Computed values

crystal; symmetry; system; method; remark; result; observed
Cu2PbGe3As6; P1; -; DFT (PBEsol); -; enthalpy of formation 0.04 eV per atom; -
ordered In0.8Ga0.2As; I-4; -; PBE0; -; calculated band-gap energy 1.07 eV; In0.8Ga0.2As (alloy, zinc blende, F-43m): band gap = 0.56 eV (film, 77 K, photoluminescence)
ordered Hf0.5Zr0.5O2; P-4m2; -; r2SCAN meta-GGA; without LO-TO splitting; highest phonon wavenumber at q = 0 (without LO–TO splitting) 667 cm⁻¹; -
MoAl3; Fmmm; -; r2SCAN meta-GGA; -; calculated band-gap energy 0.00 eV; MoAl3 (phase not stated): band gap = 0 eV (metallic, no gap)
TiZr; Pmma; -; DFT-LDA; doubtful; mean Fermi speed 2.466 10⁵ m/s; -
Cs2BrClF4; P2/m; -; PET-MAD-S 1.6 (machine-learned potential); -; volume per atom 27.2 Å3/atom; -
HfPb2GeO8; Cmmm; -; r2SCAN meta-GGA; -; enthalpy of formation -1.80 eV per atom; -
BaAg2Sn2; I4/mmm; -1.5% biaxial strain in the (100) plane; PET-OMAD-S (machine-learned potential); -; lowest zone-centre optic mode frequency (negative when imaginary) -32.28 cm⁻¹; -